Simulation summary

Compound, Space group, Theory, Result, expt.
Ba2Ge3Te, P21/m, DFT-PBEsol, calculated density 4.76 g/cc; DOS at the Fermi level 0.22 per eV per atom, -
orthorhombic perovskite NbKO₃, -, DFT-r2SCAN, average volume per atom 13 Å3/atom, volume = 12.94 Å³/atom (diffraction)
rhombohedral NaTi₂As₃O₁₂, "R3̄c, no. 167", "r2SCAN with independent particles and HSE06's gap, at 589 nm", double refraction at 589 nm (if that is longer than the direct-gap wavelength) 0.002; n at 589 nm (for ħω < direct E_g) 1.88, -
Y2CoGa8, P4/mmm, DFT-r2SCAN, "root mean square Fermi velocity 7.16 10⁵ m/s; plasma frequency anisotropy ω_p,max/ω_p,min 1.73", -
orthorhombic Ga₂BaSe₄, "Cccm, no. 66", r2SCAN+rVV10, net spin moment 0.0 μB per atom, -
monoclinic Co₄BaSi₂P₁₀, "C2/m, no. 12", DFT-r2SCAN, formation energy from the elements -0.5 eV/atom, -
NaCaN2, Imm2, DFT-r2SCAN, calculated density 2.60 g/cc; formation energy with respect to competing phases 145 meV atom⁻¹, -
K2LaBrF4, P4/mmm, "PBEsol, fully quasi-harmonic", PBEsol orientation-averaged coefficient of linear thermal expansion α at room temperature in the full quasiharmonic approximation 33.8 ×10⁻⁶ K⁻¹, -
MgNi3Be2, P4/mmm, "phonons alone in PBEsol, at 300 K", electron mean free path at room temperature 23.5 nm, -
trigonal Nb₃TeBr₇, "P3m1, no. 156", r2SCAN+rVV10, average volume per atom 27 Å3/atom, -
monoclinic BeLiB, "P2₁/m, no. 11", DFT-PBEsol, ω_ln 42.7 meV; λ × mean-squared phonon energy 700 meV², -
trigonal AsPSe₃, "P3, no. 143", DFT-r2SCAN, formation energy from the elements 0.0 eV/atom, -